Crystal	Symmetry	Case	Method	Remark	Result	lab value
orthorhombic ZrSnS3Se	Pmn2_1, No. 31	2D sheet, layer count 2	r²SCAN+D3(BJ)-ATM	-	theoretical band gap 0.46 eV	-
hexagonal La2PdAgGe2	P-6m2, No. 187	-	SevenNet-l3i5 (machine-learned potential)	-	c44 27.61 GPa; polycrystalline Poisson's ratio ν (Hill average) 0.332; vL (polycrystal) 3.844 km/s; vt (polycrystal) 1.926 km/s; ΘD (elastic) 223.4 K	-
tetragonal Fe2NiZnN	P4/mmm, No. 123	-	PBEsol	-	electronic DOS in a window of about ±0.4 eV centered on the Fermi energy 0.816 states/eV per atom; DOS spin polarization near EF -26.13 %; maximum local spin moment 1.705 μ_B	-
monoclinic Ti4TaRu3Cu2	Cm, No. 8	neutral Ti antisite on the Ru site (next to 3 Ta and 5 Ti), 30-atom cell, μi = μi(pure element)	PBEsol	-	defect formation enthalpy ΔHf 1.41 eV	-
monoclinic PtCuZn3	C2/c, No. 15	-	AM05	-	theoretical band gap 0.00 eV	-
Pd4CuIn	C2/m	-	r2SCAN	-	electronic DOS in a window of about ±0.4 eV centered on the Fermi energy 0.480 states/eV per atom	-
trigonal HfNbCN	P3m1, No. 156	(11-20) facet, 7.8 Å thick layer	MS1	-	theoretical band gap 0.00 eV	-
trigonal Ir5Co9	P3m1, No. 156	substitutional Au on the Ir site (site 3 of 5), dopant: Au, 6.67%	PBEsol	-	electronic DOS in a window of about ±0.4 eV centered on the Fermi energy 1.194 states/eV per atom; DOS spin polarization near EF -11.27 %; total spin moment ms of the cell 46.63 μ_B; maximum local spin moment 1.759 μ_B	-
tetragonal MgPt5Al2	I4/mmm, No. 139	-	MACE-MPA-0 (machine-learned potential)	-	c44 87.43 GPa; polycrystalline Poisson's ratio ν (Hill average) 0.321; vL (polycrystal) 4.281 km/s; vt (polycrystal) 2.200 km/s; ΘD (elastic) 297.1 K	-
cubic TiWMoAl	F-43m, No. 216	-	LDA	-	electronic DOS in a window of about ±0.2 eV centered on the Fermi energy 1.132 states/eV per atom; Fermi velocity averaged over the Fermi surface 2.469 10⁵ m/s	-
orthorhombic SiS (silicon monosulfide)	Cmc2_1, No. 36	-	MS-B86bl	-	theoretical band gap 0.43 eV	-
Ti2NbMo5	I4/mmm	neutral Mo vacancy (next to 2 Mo, 2 Nb and 4 Ti), 32-atom cell, from the pure elements	r2SCAN	-	defect formation enthalpy ΔHf 2.76 eV	-
rhombohedral Ag2RhCl6	R-3, No. 148	2D sheet, 1-layer-thick film	LDA	doubtful	WF 6.84 eV	-
hexagonal Sc2SbSe	P-6m2, No. 187	(11-20) facet, 5.9 Å thick layer	LDA	doubtful: it includes the strain energy of another functional's geometry	surface energy σ 1.19 J/m^2	-
VCo6Ge6	P6/mmm	-	PBEsol	-	volume 12.3 Å³ per atom	-
rhombohedral LuTlPo2	R-3m, No. 166	(11-20) facet, 8.8 Å thick layer	r2SCAN	-	electron affinity 3.30 eV	-
MgNiSi3	C2/m	-	PBEsol	-	unit-cell edge length a 3.744 Å; cell parameter along the b axis 21.26 Å; c 3.812 Å	-
rhombohedral BaNiSn2	R-3m, No. 166	(11-20) facet, 6.5 Å thick layer	r²SCAN+rVV10	-	electronic DOS in a window of about ±0.2 eV centered on the Fermi energy 0.647 states/eV per atom	-
tetragonal CaNi2In2	I4/mmm, No. 139	(100) facet, 6.5 Å thick layer	vdW-DF	-	WF 3.73 eV	-
orthorhombic Y4ZnGa3	Imm2, No. 44	(010) facet, 8.6 Å thick layer	PBEsol	-	electronic DOS in a window of about ±0.2 eV centered on the Fermi energy 1.091 states/eV per atom	-
tetragonal Au4Cu3	I4/mmm, No. 139	-	r²SCAN+SOC	-	electronic DOS in a window of about ±0.2 eV centered on the Fermi energy 0.292 states/eV per atom	-
orthorhombic ordered Mg0.4Zn0.6S0.8Se0.2	Imm2, No. 44	(100) facet, 7.8 Å thick layer	HSE06	-	theoretical band gap 3.52 eV	-
triclinic ordered PtS0.8Se0.6Te0.6	P1, No. 1	neutral vacant Pt site (next to 2 S, 2 Se and 2 Te), 30-atom supercell	HSE06+D3(BJ)	doubtful: the cell, or its vacuum, may be too small for this result	electronic DOS in a window of about ±0.4 eV centered on the Fermi energy 0.134 states/eV per atom	-
PbTe	P63/mmc	-	PBEsol	-	volume 34.0 Å³ per atom	PbTe (Fm-3m): volume 33.36 Å³/atom (120 K, diffraction)
TiNi3Al4	I4/mmm	(100) surface, 3.9 Å film	PBEsol	-	total magnetic moment per atom 0.13 μB per atom	-
monoclinic Ru2Si	C2/m, No. 12	(100) facet, 9.7 Å thick layer	PBEsol	-	average distance from each atom to its closest neighbor 2.389 Å; geometric slab thickness excluding atomic radii 8.848 Å; min. internuclear distance 2.343 Å	-
tetragonal CaHf4Zn5	P4/mmm, No. 123	(110) facet, 4.7 Å thick layer	LDA	-	electronic DOS in a window of about ±0.2 eV centered on the Fermi energy 1.183 states/eV per atom	-
tetragonal CaFe2SiP	I4mm, No. 107	neutral vacant Ca site, 25-atom supercell	HSE06	doubtful: the cells may be in different spin or electronic states, so their differences needn't come from the stated change	electronic DOS in a window of about ±0.4 eV centered on the Fermi energy 0.234 states/eV per atom; total spin moment ms of the cell 24.96 μ_B	-
trigonal ordered W0.5Mo0.5Al5	P312, No. 149	-	PBEsol	-	electronic DOS in a window of about ±0.4 eV centered on the Fermi energy 0.192 states/eV per atom	-
monoclinic NaMoO3F	P2_1/m, No. 11	(010) facet, 7.4 Å thick layer	PBEsol	-	IP 8.08 eV	-
rhombohedral Be3Nb	R-3m, No. 166	substitutional vanadium on the Nb site (16-fold site), substitution level 1/12	r2SCAN	-	electronic DOS in a window of about ±0.4 eV centered on the Fermi energy 0.291 states/eV per atom	-
tetragonal Hf3CN2	P4/mmm, No. 123	neutral vacant N site (site 3 of 3), 48-atom supercell	optB88-vdW	-	electronic DOS in a window of about ±0.4 eV centered on the Fermi energy 0.242 states/eV per atom	-